CaZn(AsO4)(OH) (P212121): calculated and measured properties

Density. Calculations give 4.33 g/cm³ with DFT (r2SCAN) and 4.39 g/cm³ with r2SCAN+rVV10. In the lab it is 4.13 g/cm³ (austinite), 4.12 g/cm³ (austinite, single crystal, specific gravity) and 4.323 g/cm³ (austinite).

Volume. Calculations give 10.98 Å³/atom with r2SCAN+rVV10 and 11.13 Å³/atom with DFT (r2SCAN). In the lab it is 11.19 Å³/atom (diffraction) and 11.15 Å³/atom (diffraction).